{"compound": "CePt₃", "space_group": "Pm3̄m, no. 221", "method": "DFT (r2SCAN)", "bulk modulus K [GPa]": 188}
{"compound": "NaNiMn₂O₆", "space_group": "Cm, no. 8", "method": "DFT-PBE", "volume [Å³ per atom]": 11.8}
{"compound": "La2Sn5", "space_group": "Cmmm", "method": "DFT (r2SCAN)", "crystal density [g/cm^3]": 7.25, "cohesive energy [eV atom⁻¹]": 4.09, "total density of states (TDOS) at EF [per eV per atom]": 0.37}
{"compound": "RbLa₃O₄F₂", "space_group": "P3̄m1, no. 164", "method": "hybrid DFT (HSE06)", "volume [Å³ per atom]": 18.0}
{"compound": "Li3B2Cl9", "space_group": "P21", "method": "DFT (r2SCAN)", "crystal density [g/cm^3]": 1.87, "energy relative to competing phases [meV per atom]": 25, "cohesive energy [eV atom⁻¹]": 3.56}
{"compound": "K₂BeSiO₄", "space_group": "I4̄, no. 82", "method": "DFT (r2SCAN)", "E_f [eV atom⁻¹]": -2.66}
{"compound": "elpasolite Rb₂NaCoF₆", "method": "r2SCAN+rVV10", "E_f [eV atom⁻¹]": -2.83}
{"compound": "Ag₃SO₄", "space_group": "P3̄, no. 147", "method": "TASK", "calculated Eg^dir − Eg (TASK) [eV]": 0.39}
{"compound": "Mn3Co5B2", "space_group": "P4/mbm", "method": "DFT (r2SCAN)", "remark": "the magnetic order is undecided", "maximum atomic magnetic moment μ_max [μB]": 3.37, "magnetic polarization J [T]": 1.43, "spin polarization ratio at the Fermi energy (absolute value) [%]": 42, "magnetic energy difference ΔE = E_other − EFM (lowest-energy other order) [meV per magnetic atom]": 45}
{"compound": "NaHgF6", "space_group": "I-4", "method": "DFT (r2SCAN)", "E_f [eV atom⁻¹]": -1.31}
{"compound": "barium cobaltite", "space_group": "P6₃/mmc, no. 194", "method": "DFT (r2SCAN)", "volume [Å³ per atom]": 12.3, "experimental value": "BaCoO3 (P-6m2): volume 13.11 Å³/atom (diffraction)"}
{"compound": "Ho₂Au₅", "space_group": "C2/m, no. 12", "method": "DFT-PBE", "elastic shear modulus [GPa]": 27.8, "modulus of elasticity [GPa]": 76}